Calculated properties

skutterudite cobalt triphosphide was studied in r²SCAN+D4, where its volume equals 14.1 Å³ per atom. Experiment gives it a volume of 14.33 Å³/atom (diffraction). rubidium chlorate (R3m) was studied in hybrid DFT (HSE06) (remark: the highest of several in any direction), where its LO phonon at Γ equals 1071 cm⁻¹.